DFT results

Task: estimate the DFT (LDA) result for the (11-20) surface of Zr2Hf2CN3 (space group P-3m1) (7.9 Å film).
Answer: calculated VBM–CBM gap 0.0 eV

Task: estimate the DFT-PBE result for a (001)-oriented film of NiSi (about 8 Å thick).
Answer: workfunction 4.5 eV

Task: estimate the HSE06@PBE result for LaLuY2N3F3 (space group Pm).
Answer: calculated VBM–CBM gap 2.7 eV

Task: estimate the MACE-MPA-0 (machine-learned potential) result for Ca6AsNSb2 (space group Fm-3m) (remark: doubtful: the cell and its end members may not have kept one structure).
Answer: excess enthalpy over a mechanical mixture of Pm-3m Ca3NSb and Pm-3m Ca3AsSb 1.407 meV/atom

Q: What does DFT-PBEsol give for the (11-20) surface of NiCo2Si6 (space group P-3m1) (7.5 Å film)?
A: The surface formation energy is 1.8 J/m2.

Task: estimate the DFT-r2SCAN result for the neutral aluminum vacancy (V_Al) (site 1 of 2) in NbTaAl2O8 (space group Cm) (36-atom cell, from the pure elements).
Answer: energy of formation 13.7 eV

Task: estimate the revPBE result for the (001) surface of BiAu3 (space group Pmmn) (12.3 Å film).
Answer: workfunction 4.0 eV

Task: estimate the DFT-PBE result for a neutral cobalt-on-aluminum antisite defect (Co_Al) (site 1 of 3) in Ni2Co2FeAl3 (space group I4mm) (32-atom cell, from the pure elements) (remark: doubtful: it includes the strain energy of another functional's geometry).
Answer: energy of formation 1.4 eV

Task: estimate the DFT-PBEsol result for a platinum-on-nickel substitution (Pt_Ni) in NiCoSi4 (space group P4/mmm) (1 in 4).
Answer: DOS near E_F (about ±0.4 eV) 0.198 states/eV per atom

Q: What does DFT-r2SCAN give for CoNiAg2Cu4 (space group P4/nmm)?
A: The DOS near E_F (about ±0.4 eV) is 0.425 states/eV per atom, the spin polarization around the Fermi energy is -19.04 % and the largest local magnetic moment (spin contribution) is 1.881 Bohr magnetons.

Q: What does HSE06@PBE give for the (11-20) surface of AlGa2As3 (space group P3m1) (8.0 Å film)?
A: The IP is 5.5 eV.

Task: estimate the DFT-PBE result for Al5In (space group P2/m).
Answer: volume 18 Å³ per atom

Task: estimate the DFT-HSE06 result for the (11-20) surface of InN (8.8 Å film).
Answer: CBM depth below vacuum 4.7 eV
In experiments on InN (P63mc), the electron affinity is 5.8 eV.

Q: What does DFT-PBEsol give for an indium-on-silicon substitution (In_Si) in WGeSi (space group I4mm) (1 in 9)?
A: The energy of substitution is 1.9 eV.

Q: What does PBE+D3(BJ) give for a neutral Mo-on-W antisite in WMoS4 (space group P-6m2) (24-atom cell)?
A: The calculated widest band gap in the vicinity of the Fermi level is 0.801 eV and the calculated HOMO-LUMO gap is 0.801 eV.
Experiment gives undoped WMoS4 (alloy, P63/mmc) a band gap of 1.4 eV (photoluminescence at ambient conditions).

Q: What does DFT-PBE give for MgPb4SnS6 (space group P2/m)?
A: The smallest interatomic separation is 2.706 Å.

Task: estimate the rev-vdW-DF2 result for 2H-WTe2.
Answer: calculated minimum direct energy gap 1.004 eV

Q: What does DFT-PBEsol give for the (101) surface of CuO (space group P42/mmc) (7.6 Å film)?
A: The surface formation energy is 0.7 J/m2.

Task: estimate the optB88-vdW result for GeSb2Se2Te2 (space group R3m).
Answer: calculated widest band gap in the vicinity of the Fermi level 0.269 eV and calculated HOMO-LUMO gap 0.269 eV

Task: estimate the DFT-HSE06 result for the neutral platinum vacancy (V_Pt) in a sheet of PtS2 (under +2% of biaxial strain in its plane, 36-atom cell).
Answer: IP 6.3 eV

Task: estimate the PBE+D3(BJ) result for Br substituting for Te in Ga4TeSe2S (space group P3m1) (1 in 4).
Answer: a 3.809 Å, c 16.00 Å and volume change per atom -0.978 %

Q: What does DFT-PBE give for an oxygen-on-nitrogen substitution (O_N) (site 1 of 3) in Hf6CN5 (space group P-3m1) (1 in 15)?
A: The DOS near E_F (about ±0.4 eV) is 0.269 states/eV per atom.

Task: estimate the DFT (LDA) result for the (010) surface of SnGeO4 (space group Cmmm) (6.6 Å film) (remark: doubtful: it includes the strain energy of another functional's geometry).
Answer: surface formation energy 1.2 J/m2

Task: estimate the MACE-MPA-0 (machine-learned potential) result for Ga2Al2N2AsP (space group Pm).
Answer: excess enthalpy over a mechanical mixture of R3m GaAlNP and R3m GaAlNAs 5.862 meV/atom